Computed values

| crystal | space group | system | theory | remark | cell volume per atom [Å³ per atom] | experiment |
|---|---|---|---|---|---|---|
| In2Au4BiSb | Amm2 | +1.6% uniaxial strain along [010] | r²SCAN | - | 22.5 | - |
| SiH3F | P21/c | - | HSE06+D3 | - | 13.6 | - |
| Nb1 W7 | P4/mmm, No. 123 | ε_[110] = +3.6%, uniaxial | HSE06 | - | 16.3 | - |
| F1 O2 Pd1 | C2221, No. 20 | +3% (010) biaxial strain | PET-OMAD-S (machine-learned potential) | - | 11.9 | - |
| As1 F1 O1 | Cc, No. 9 | +3% (100) biaxial strain | r2SCAN+D3(BJ) | - | 17.2 | - |
| Cu1 La4 O7 | C2/m, No. 12 | ε_[100] = -1.6%, uniaxial | MACE-MPA-0 (machine-learned potential) | - | 15.4 | - |
| scheelite-type YVO4 | I41/a, No. 88 | ε_[001] = -4.5%, uniaxial | r²SCAN | - | 11.6 | unstrained YVO4 (I41/amd): volume = 13.28 Å³/atom (diffraction) |
| ε-Ti2N | - | +1.2% (100) biaxial strain | r²SCAN | - | 12.4 | unstrained Ti2N (P42/mnm): volume = 12.37 Å³/atom (diffraction) |
| Ag2 Bi4 Mg2 Sr3 | P-3m1, No. 164 | +2.4% (0001) biaxial strain | PET-OMat-S (machine-learned potential) | - | 32.8 | - |
| Al3 Pd2 U1 | P6/mmm, No. 191 | - | PBEsol+D3(BJ)-ATM | not the ground state | 16.6 | - |
| As1 F6 Rb1 Tl2 | Fm-3m, No. 225 | - | LAK | - | 20.1 | - |
| Nb1 S1 Se5 Sn2 | Cm, No. 8 | - | rev-vdW-DF2 | - | 25.2 | - |
| CrIn2Se2S2 | Imma | spins alternating (110) planes | PBEsol | - | 23.0 | - |
| Mo4 Ti5 | P-3m1, No. 164 | -2.4% (10-10) biaxial strain | PET-OMat-S (machine-learned potential) | - | 15.9 | - |
| As1 B1 In6 P2 Sb4 | Cm, No. 8 | - | PET-MAD-S 1.6 (machine-learned potential) | - | 28.3 | - |
| Heusler HfNi2Sn | - | - | PBEsol | - | 14.9 | volume = 15.19 Å³/atom (diffraction) |